Task: estimate the vdW-DF2 result for the (11-20) surface of Ta2BP [P63/mmc] (8.3 Å film) (remark: doubtful: it includes the strain energy of another functional's geometry).
Answer: surface energy γ 2.66 J/m^2

Q: What does HSE12s give for Co substituting for Mn in CuMn2Se4 [I41/amd] (1 in 8)?
A: The total magnetic moment per cell is 24 Bohr magnetons and the maximum site-projected spin moment is 4.319 Bohr magnetons.

Experiment gives La2O3 (C-form, Ia-3) an optical gap of 5.6 eV (film, onset of strong absorption, UV absorption edge).
Q: What does HSE06 give for La2O3 [R-3c]?
A: The calculated direct gap Eg,dir is 5.519 eV.

Q: What does HSE06 give for NiNbO4 [I41md]?
A: The calculated maximum gap around the Fermi energy is 2.149 eV, the calculated E_LUMO − E_HOMO is 2.149 eV and the maximum site-projected spin moment is 1.050 Bohr magnetons.

Task: estimate the vdW-DF3-opt1 result for substitutional Se on the Zn site (Se_Zn) in cubic spinel ZnGa2O4 (1 in 4).
Answer: ΔE_sub 4.74 eV

Measurements on LuFe4Ge2 (P42/mnm) find an ordered moment of 0.44 μB (for Fe, in the low-temperature orthorhombic phase, by neutron diffraction).
Task: estimate the r2SCAN result for LuFe4Ge2 [P42/mnm].
Answer: density of states within about 0.4 eV of the Fermi energy 0.683 states/eV per atom, spin polarization P close to the Fermi level -23.30 % and maximum site-projected spin moment 2.364 Bohr magnetons

Task: estimate the PET-OMat-S (machine-learned potential) result for Ga substituting for Si in KEuSiS4 [P21/m] (1 in 4).
Answer: ΔE_sub 0.99 eV

Q: What does r²SCAN+SOC give for Nb substituting for Si in ThSi2-type YSi2 [I41/amd] (1 in 20) (remark: doubtful: it includes the strain energy of another functional's geometry)?
A: The ΔE_sub is 0.72 eV.

In the lab, Cu2V2O7 (C2/c) shows a = 7.686, b = 8.034, c = 10.121 Å (single crystal, 295 K, single-crystal X-ray diffraction, on the paper's own axes) and a density of 3.869 g/cm³ (β (ziesite), calculated from X-ray cell).
Task: estimate the r2SCAN result for beta-Cu2V2O7 (remark: not the ground state).
Answer: a 7.729 Å, lattice constant b 7.947 Å, length of lattice vector c 10.11 Å, mass density 3.876 g/cm³, mean nearest-neighbour distance 1.734 Å and β angle of the conventional unit cell 109.8 °

Task: estimate the HSE06 result for S substituting for Se (site 2 of 2) in La4SbSe3 [Pmmm] (1 in 12).
Answer: ΔE_sub -0.12 eV

Task: estimate the SevenNet-l3i5 (machine-learned potential) result for substitutional In on the Bi site (In_Bi) in Zr2BiAs [P63/mmc] (1 in 8).
Answer: ΔE_sub 1.02 eV

Q: What does HSE06 give for Sc3Ir6Al2Ga19 [P1] (middle pair) (remark: doubtful: it includes the strain energy of another functional's geometry)?
A: The E_int of the pair (< 0 for attraction) is -0.260 eV.